Calculated properties

KPb (I4_1/acd)
functional: strained cells' stresses (r2SCAN)
longitudinal modulus CL as entered in AMSET: 24 GPa

Co (Fm-3m), double counting: fixed, bands: r2scan, kelvin: 600, wavelength: 5000
functional: r2SCAN+DMFT at 600 K with a fixed double counting
Eg from paramagnetic DMFT optics: 0.0 eV
DMFT reflectance at 5000 nm: 94 %
optical absorption coefficient α at λ = 5000 nm (DMFT): 58.0 per μm
DMFT optical conductivity integrated up to 0.5 eV, normalized to the band-structure value: 74 %
solar absorptance αs of a planar surface (DMFT): 22.2 %
visible light transmittance of a 10 nm metal film (DMFT): 21 %
experimental value: Co (A1, Fm-3m): band gap 0 eV (metallic, no gap)

AsCuSiTi (P4/nmm), gap: HSE06, wavelength: 365, period: 100, width: 30, height: 150
functional: PBEsol, with independent particles
n_film(365 nm): 3.06
k_film(365 nm): 2.83

Mn2CoSn (Imm2)
functional: r2SCAN
magnetic moment per atom: 0.0 Bohr magnetons per atom
experimental value: Mn2CoSn (F-43m): saturation moment per atom 0.745 μB (polycrystal, 5 K, SQUID)

Cu2MgSnTe4 (I-42m)
functional: strained cells' levels (r2SCAN, without spin-orbit coupling)
hole deformation potential: 1.6 eV

BaS3 (P-42_1m)
functional: r2SCAN+rVV10
calculated density: 3.94 g/cm^3
energy relative to competing phases: -53 meV per atom
cohesive energy (E_coh): 4.17 eV per atom
experimental value: density 3.94 g/cm³ (single crystal, X-ray density, X-ray diffraction)

CdCu2S3SeSn (Cm)
functional: HSE06+D3
atomic volume: 21 A^3/atom

ordered LiTa0.25Nb0.75O3 (R3)
functional: HSE06
theoretical E_gap: 5.0 eV
experimental value: LiTa0.25Nb0.75O3 (alloy, R3c): band gap 4.1 eV (diffuse reflectance)